DFT results

- W4Se3Te5 (Pm), +0.5% biaxial strain in the (001) plane: optB88-vdW volume per atom 25.5 Å3/atom
- AlTaO4 (#65), shear strain of +5.4% between the [100] and [001] directions: PET-OMAD-S (machine-learned potential) energy relative to the unstrained structure 10.79 meV/atom, σ_shear 6.187 GPa
- zinc-blende InSb (F-43m): DFT (PBE) volume per atom 36.5 Å3/atom [experimental value: volume = 34.12 Å³/atom (diffraction)]
- CoAuSi4 (#166): DFT (PBEsol) computed bandgap energy 0.00 eV
- Mg2CuHgO4 (#160): PBE+D3(BJ) E_f -1.49 eV/atom
- Hf2CN (#59), under biaxial strain of -1.6% in the (100) plane: optB88-vdW computed bandgap energy 0.00 eV
- Ta3WC4 (#47): revTPSS density of states N(E) averaged over approximately EF ± 0.2 eV 0.352 states/eV per atom
- Ca2SrP2O8 (#166), +2.4% uniaxial strain parallel to [0001]: PBEsol+D3(BJ) (remark: doubtful) reciprocal of the direction-averaged inverse hole effective mass 1.504 m₀